{"compound": "Zr2BSe", "space_group": "R-3m", "system": "spin-unpolarized", "method": "DFT-r2SCAN", "bulk modulus B0 [GPa]": 134}
{"compound": "Pa2CuGa6", "space_group": "Fm-3m", "method": "DFT-r2SCAN", "bulk modulus B0 [GPa]": 100}
{"compound": "Sc6MgZnN2", "space_group": "Fm-3m", "method": "DFT-r2SCAN", "bulk modulus B0 [GPa]": 104}
{"compound": "Ba3CeAcO6", "space_group": "P3m1", "method": "DFT-r2SCAN", "bulk modulus B0 [GPa]": 84}
{"compound": "YCu3Co4O12", "space_group": "Im-3", "method": "DFT-r2SCAN", "bulk modulus B0 [GPa]": 252}
{"compound": "rock-salt scandium monophosphide", "space_group": "Fm-3m", "method": "DFT-PBE", "bulk modulus B0 [GPa]": 98}
{"compound": "Sc2CoCuGa2", "space_group": "P2_1/m", "method": "DFT-PBE", "bulk modulus B0 [GPa]": 103}
{"compound": "TmS", "space_group": "Fm-3m", "method": "DFT-PBE", "bulk modulus B0 [GPa]": 104}
{"compound": "rock-salt lanthanum monoantimonide", "system": "spin-unpolarized", "method": "DFT-r2SCAN", "bulk modulus B0 [GPa]": 55, "lab value": "LaSb (Fm-3m): bulk modulus = 71.5 GPa (powder, high-pressure X-ray diffraction)"}
{"compound": "NaRe2ON3", "space_group": "Pm", "method": "DFT-r2SCAN", "bulk modulus B0 [GPa]": 134}
{"compound": "Zn2Ga", "space_group": "P-3m1", "method": "DFT-r2SCAN", "bulk modulus B0 [GPa]": 77}
{"compound": "AgHgCl3", "space_group": "R3c", "method": "r2SCAN+rVV10", "bulk modulus B0 [GPa]": 47}
{"compound": "ScCuC", "space_group": "F-43m", "method": "DFT-r2SCAN", "bulk modulus B0 [GPa]": 157}
{"compound": "Ti3MoAl2", "space_group": "P-3m1", "method": "DFT-PBE", "bulk modulus B0 [GPa]": 135}
{"compound": "Zr3Cu4Si4", "space_group": "Immm", "method": "DFT-r2SCAN", "bulk modulus B0 [GPa]": 156}
{"compound": "BaNiSi3", "space_group": "I4mm", "method": "DFT-r2SCAN", "bulk modulus B0 [GPa]": 80}